DFT results

We ran DFT-PBEsol on CoRhAl2 in Fm-3m and found that its resistivity at 300 K of a square wire 8 nm wide is 34.3 μΩ cm.
We ran DFT-PBEsol on YPd6Pb in Fm-3m, No. 225 and found that its phonon-limited resistivity at 300 K is 13 μΩ cm.
When YbCuGe in P6_3/mmc, No. 194 is calculated with phonons alone in r²SCAN, at 300 K, the mean free path of electrons at 300 K in r2SCAN is 3.7 nm.
When Ca3PdO4 in Cmmm, No. 65 is calculated with r²SCAN+rVV10, the net moment is 0.0 μB/atom.
When Cd2V2O7 in C2/m is calculated with DFT-r2SCAN, the static permittivity is 12.
When NaZrS2 in R-3m, No. 166 is calculated with r²SCAN+rVV10, the energy of formation is -1.8 eV/atom.
When huntite-type NdAl3(BO3)4 is calculated with DD-r²SCANH (remark: 4f levels left out), the theoretical band gap is 9.0 eV.
When Hf2Ni (I4/mcm) is measured, the volume is 17.95 Å³/atom (diffraction). When Hf2Ni in I4/mcm, No. 140 is calculated with DFT-r2SCAN, the volume is 18 Å³/atom.
When NaCa2N in R-3m, No. 166 is calculated with r²SCAN+rVV10, the volume is 27 Å³/atom.
When ScHfBTe in P6_3mc, No. 186 is calculated with DFT-r2SCAN, the energy of formation is -0.8 eV/atom.
When Ac3Al2S7 in P6_3, No. 173 is calculated with DFT-r2SCAN, the volume is 25 Å³/atom.
When Ba2PdHg in Amm2, No. 38 is calculated with DFT-PBE, the density is 6.79 g/cm³, the energy above competing phases is 26 meV/atom, the cohesive energy is 2.44 eV/atom and the states at Fermi level is 0.77 per eV per atom.
When Pd5GaBi in P4/mmm is calculated with DFT-r2SCAN, the volume is 17 Å³/atom.
We ran DFT-r2SCAN on LiMg2In2 in I4/mmm and found that its energy of formation is -0.2 eV/atom.
When LiCu3S2 in R3m, No. 160 is calculated with DFT-HSE06, the volume is 14 Å³/atom.
We ran DFT-r2SCAN on Sc2RuPd in Fm-3m, No. 225 and found that its volume is 17 Å³/atom.
We ran DFT-r2SCAN on V3Re3OsSi in R-3m, No. 166 and found that its density is 14.31 g/cm³, its energy above competing phases is 27 meV/atom, its cohesive energy is 6.59 eV/atom and its states at Fermi level is 0.33 per eV per atom.
When BaPd2P2 in I4/mmm, No. 139 is calculated with r²SCAN+rVV10, the width of the hyperbolic range of photon energy is 0.00 eV, the chroma C* is 4, the lightness L* is 68, the redness a* is 4, the yellowness b* is -1 and the least plasma energy over polarisations is 4.30 eV.
We ran r²SCAN+rVV10 on BeSn2OF4 in C2/m and found that its energy of formation is -2.6 eV/atom.
We ran DFT-r2SCAN on SrCd3Ge in I4mm, No. 107 and found that its energy of formation is -0.4 eV/atom.
When RbNaTiO3 in C2/c, No. 15 is calculated with DD-r²SCANH with spin-orbit coupling, the excess of the least direct gap over the band gap by DD-r2SCANH is 0.08 eV.
We ran DFT-r2SCAN on LiBF4 in Cmcm, No. 63 and found that its static permittivity is 5.
We ran DFT-PBEsol on SrRhGe in P4/nmm, No. 129 and found that its resistivity at 300 K of a square wire 8 nm wide is 37.8 μΩ cm.
We ran DFT-HSE06 on KAgO in Ibam and found that its theoretical band gap is 2.7 eV.